Calculated properties

We ran HSE06@PBE on tetragonal AlAs8Ga7 (space group P-4m2) and found that its calculated band gap is 1.4 eV.
When cubic KLaO6Ti2 (space group Fm-3m) is calculated with B3LYP, the calculated smallest direct gap is 3.623 eV.
When 3C-SiC (space group F-43m) (+1% biaxial strain in the (001) plane, other dimensions held) is calculated with PET-MAD-S 1.6 (machine-learned potential), the energy relative to the unstrained cell is 3.086 meV/atom and the mean in-plane stress, positive in tension is 4.676 GPa.
We ran DFT (LDA) on trigonal AlInN2 (space group P3m1) (+2% biaxial (0001) strain at constant perpendicular cell length) and found that its calculated band gap is 1.0 eV. Experimentally, Al0.5In0.5N (alloy, wurtzite, P63mc) has an optical gap of 2.56 eV (film, sputtered on sapphire, degenerate n-type 10^20-10^21 cm-3, Burstein-Moss shifted).
We ran DFT-PBEsol on orthorhombic disodium metasilicate (Na2SiO3) (space group Cmc21) (+2.4% biaxial (010) strain at constant perpendicular cell length) and found that its energy relative to the unstrained cell is 6.001 meV/atom and its mean in-plane stress, positive in tension is 3.247 GPa.
When monoclinic Al8Cu3Rh (space group C2) is calculated with MACE-MPA-0 (machine-learned potential), the formation energy is -0.3 eV/atom.
When monoclinic O6S2Si (space group P21/c) is calculated with DFT (LDA), the density is 2.966 g/cm³, the mean distance to the nearest neighbour is 1.571 Å, the lattice constant a is 4.753 Å, the lattice constant b is 6.404 Å, the lattice constant c is 8.355 Å and the β of the conventional cell is 124.0 °.
When monoclinic Ag2Cu3NiSn2 (space group Pm) (+3% (100) biaxial strain) is calculated with DFT-PBE (remark: doubtful), the energy relative to the unstrained cell is 8.105 meV/atom.
We ran DFT-r2SCAN on rhombohedral AsFRb4 (space group R-3m) and found that its calculated band gap is 0.4 eV.
We ran r2SCAN+rVV10 on monoclinic GePt2Si (space group P21/m) and found that its density of states within about 0.2 eV of the Fermi level is 0.224 states/eV per atom.
When rock-salt indium monophosphide (space group Fm-3m) is calculated with SevenNet-l3i5 (machine-learned potential), the bulk modulus is 75 GPa. Measurements on it find a bulk modulus of 130 GPa (6-coordinate, high-pressure phase).
We ran DFT-PBE on chalcopyrite zinc tin diarsenide (space group I-42d) (under 1.5 GPa pressure) and found that its lowest optical phonon at the zone centre (negative if imaginary) is 59.01 cm⁻¹.
When rhombohedral C2TiZr (space group R-3m) is calculated with DFT-PBEsol, the density of states within about 0.2 eV of the Fermi level is 0.154 states/eV per atom, the mean Fermi velocity is 5.479 10⁵ m/s, the Drude plasma energy (mean over directions) is 3.405 eV, the Drude plasma energy (in the basal plane) is 3.341 eV, the Drude plasma energy (along c) is 3.528 eV and the resistivity times mean free path, ρλ (mean over directions) is 26.75 10⁻¹⁶ Ω m².
We ran DFT (LDA) on Sn4Hf3GeN8 (space group Pm) (+0.5% biaxial strain in the (100) plane) and found that its mean electron effective mass is 0.47 m_e.
When trigonal Al2InN4Y (space group P3m1) is calculated with PET-MAD-S 1.6 (machine-learned potential), the formation energy is -1.1 eV/atom.
When orthorhombic AlAs3Ga3Sb (space group Pmm2) is calculated with rSCAN (remark: doubtful: it includes the strain energy of another functional's geometry), the formation energy is -0.4 eV/atom.
We ran DFT-r2SCAN on orthorhombic Pt3Ta (space group Pmmn) (-1% (001) biaxial strain) and found that its volume is 15 Å³/atom. Measurements on unstrained Pt3Ta (Pmmn) find a volume of 15.39 Å³/atom (diffraction).
When trigonal AsGa4N2P (space group P3m1) (uniaxially strained by +0.75% along [0001]) is calculated with DFT (LDA), the volume is 16 Å³/atom.
We ran PET-OMAD-S (machine-learned potential) on GaAl2NSb2 (space group Imm2) and found that its formation energy is -0.2 eV/atom.
We ran DFT-PBE on ZrNiSi2 (space group Pmn21) and found that its density of states within about 0.2 eV of the Fermi level is 0.283 states/eV per atom.
We ran rigid-ion Morse (force field) on monoclinic MgO2Zn (space group Pm) and found that its volume is 12 Å³/atom.
When orthorhombic Br2CsIPb (space group Amm2) (uniaxially strained by -1.5% along [100]) is calculated with DFT-PBEsol, the lattice constant a is 5.989 Å, the lattice constant b is 11.75 Å, the lattice constant c is 12.29 Å, the density is 4.815 g/cm³, the mean distance to the nearest neighbour is 3.129 Å and the shortest distance from I to its first shell of neighbours is 3.048 Å.
We ran GW (G0W0 from PBE) on TiSiO4 (space group Cmmm) and found that its calculated band gap is 2.8 eV.
When molybdenum (Mo) (under 2 GPa pressure) is calculated with DFT-PBEsol, the lattice constant a is 3.123 Å, the density is 10.46 g/cm³, the mean distance to the nearest neighbour is 2.705 Å, the shortest distance from Mo to its first shell of neighbours is 2.705 Å, the longest distance from Mo to its first shell of neighbours is 2.705 Å and the change in volume is -0.703 %. In the lab, Mo (bcc, Im-3m) at ambient pressure shows a = 3.147 Å (298 K). In the lab, Mo (cubic, Im-3m) at ambient pressure shows a density of 10.2 g/cm³.